compound	space group	system	theory	remark	cell volume per atom [Å^3/atom]	experimental value
Zr2Se	P63/mmc	+0.5% biaxial strain in the (11-20) plane	GFN1-xTB (tight binding)	doubtful: it relaxed to a cell whose proportions differ from the given one's by over 8%	27.1	unstrained Zr2Se (Pnnm): volume = 19.98 Å³/atom (diffraction)
Li₂SrOsO₆	Fm3̄m, No. 225	-	r²SCAN	-	15.2	-
HfS2Cl2	P-1	-	PET-MAD-S 1.6+D3(BJ) (machine-learned potential)	-	23.3	-
InCuSnS₃	P2₁/m, No. 11	-	SevenNet-l3i5 (machine-learned potential)	-	21.2	-
BaSrScSbO6	Cm	-	PBEsol	-	13.3	-
MoV2N	C2/m	-	PET-OMat-S (machine-learned potential)	-	11.9	-
LaAlB₂O₆	R3̄, No. 148	-	TM	-	10.5	-
Al₃B₂As₅	R3m, No. 160	-1.2% isotropic strain within the (101̄0) plane	HSE06	-	18.8	-